Simulation summary

CuAg2NbS3Te in Cm, Cm order with 50% unlike pairs by PET-MAD-S 1.6 (machine-learned potential) -> mean atomic volume 26.4 Å3/atom
Pt2SnS4Se2 in P3m1 by rev-vdW-DF2 -> mean atomic volume 20.7 Å3/atom
Ba2Ca2Zn2AsPBi2 in Cm, at 1.5 gigapascals by PET-OMat-S+D3(BJ) (machine-learned potential) -> mean atomic volume 27.8 Å3/atom
CrPd5Te (chromium palladium telluride) in P4/mmm by DFT-PBEsol -> mean atomic volume 16.4 Å3/atom
Ti3GaC (titanium gallium carbide) in Pm-3m, +3% equibiaxial strain in (001) by vdW-DF -> mean atomic volume 15.7 Å3/atom
B2 MoW, +1% equibiaxial strain in (001) by TPSS -> mean atomic volume 15.9 Å3/atom
carbon dioxide in Pbcn by rVV10 -> mean atomic volume 13.9 Å3/atom [expt.: CO2 (Pa-3): volume = 14.82 Å³/atom (150 K, diffraction)]
1T-niobium(IV) selenide by rev-vdW-DF2 -> mean atomic volume 21.5 Å3/atom [expt.: NbSe2 (P-6m2): volume = 22.24 Å³/atom (diffraction)]
In2Sn3Se3Te3 in C2/m by DFT-r2SCAN -> mean atomic volume 29.3 Å3/atom
magnesium orthostannate in C2/m, uniaxial strain ∥ [100]: -0.75% by DFT-HSE06 -> mean atomic volume 11.7 Å3/atom
C9H5F3MoO3 in P1, at 8 gigapascals by r²SCAN+D3(BJ) -> mean atomic volume 9.1 Å3/atom [expt.: C9H5F3MoO3 (P1) at ambient pressure: volume = 12.06 Å³/atom (123 K, diffraction)]
cubic CsPbBr3 in Pm-3m by DFT-PBEsol -> mean atomic volume 40.4 Å3/atom [expt.: volume = 40.45 Å³/atom (diffraction)]
Zn4HgS2Te3 in R3m by Stillinger-Weber (force field) -> mean atomic volume 25.7 Å3/atom
GaIn4P3As2 in Imm2 by DFT-r2SCAN -> mean atomic volume 25.6 Å3/atom
C34H28N4 in C2/m, at 1.5 gigapascals by rVV10 -> mean atomic volume 8.8 Å3/atom [expt.: C34H28N4 (C2/m) at ambient pressure: volume = 10.25 Å³/atom (296 K, diffraction)]
WSe2 in P-6m2, +1.5% biaxial strain in the (0001) plane by rev-vdW-DF2 -> mean atomic volume 21.8 Å3/atom [expt.: unstrained WSe2 (P63/mmc): volume = 20.15 Å³/atom (diffraction)]
Ti3Co2NiSi3 in Cm by DFT-r2SCAN -> mean atomic volume 14.4 Å3/atom
Zr2CN in C2/m by PET-OMAD-S (machine-learned potential) -> mean atomic volume 12.2 Å3/atom
calcium dioxide in Pa-3 by DFT-r2SCAN -> mean atomic volume 13.3 Å3/atom
FeCo3Si2 (iron cobalt silicide) in C2/m, at 5 gigapascals by MACE-MPA-0 (machine-learned potential) -> mean atomic volume 10.6 Å3/atom
ZrSPo in Pnma by PET-MAD-S 1.6+D3(BJ) (machine-learned potential) -> mean atomic volume 28.0 Å3/atom
W2S3Se in R3m, -2.4% equibiaxial strain in (0001) by PET-MAD-S 1.6+D3(BJ) (machine-learned potential) -> mean atomic volume 17.8 Å3/atom
W3ZrS6Te2 in Imm2 by rVV10 -> mean atomic volume 21.7 Å3/atom
Co2NiAl in Fm-3m, +0.8% uniaxial strain along [111] by DFT-PBEsol -> mean atomic volume 10.9 Å3/atom